Task: estimate the HSE06@PBE result for InAl5P6 (space group Cm) (on the lattice of GaAl5P6).
Answer: theoretical lowest direct band-gap energy E_dir 2.655 eV

As measured, TaLaO4 (P21/c) has a highest zone-centre phonon of 832 cm⁻¹ (polycrystal, 97.5% dense, infrared reflectivity fit).
Q: What does GGA-PBEsol give for orthorhombic TaLaO4 (space group No. 31) (remark: without LO-TO splitting)?
A: The highest phonon wavenumber at q = 0 (without LO–TO splitting) is 923 1/cm.